DFT results

According to PBE+U, BaSrCr₂O₆ (barium strontium chromium oxide) in P6₃/mmc has a formation energy of -2.57 eV per atom.
At the r2SCAN+D3(BJ) level, InGaSSe in R3m shows a formation energy of -0.69 eV per atom.
According to PBE, intermetallic LuMg₃ in Pm-3m has a volume of 24.6 Å³ per atom.
At the PBE level, fluorite cadmium fluoride in Fm-3m shows a lowest optical phonon at the zone centre (negative if imaginary) of 201.1 cm⁻¹, a mean electronic relative permittivity of 2.818, a long-wavelength refractive index (mean over directions) of 1.679 and a birefringence (extraordinary less ordinary index) of 0.000. Measurements on CdF2 (Fm-3m) find an electronic permittivity of 2.4 (fluorite, 80 K) and a refractive index of 1.5726 (at 632.8 nm).
At the EAM (force field) level, L10 NiCu (+4.5% biaxial strain in the (100) plane) shows a lowest optical phonon at the zone centre (negative if imaginary) of 148.2 cm⁻¹.
At the PBEsol+SOC level, C (carbon) in Fd-3m shows a volume of 5.6 Å³ per atom. As measured, C (Fd-3m) has a volume of 5.67 Å³/atom (293 K, diffraction).
At the PET-MAD-S 1.6 (machine-learned potential) level, Ge₃Si₅ in R3m shows a volume of 21.1 Å³ per atom.
At the MACE-MPA-0+D3(BJ) (machine-learned potential) level, LaGaTe₃ (lanthanum gallium telluride) in P3m1 (remark: doubtful: it relaxed to a cell whose proportions differ from the given one's by over 8%) shows a bulk modulus of 36 GPa.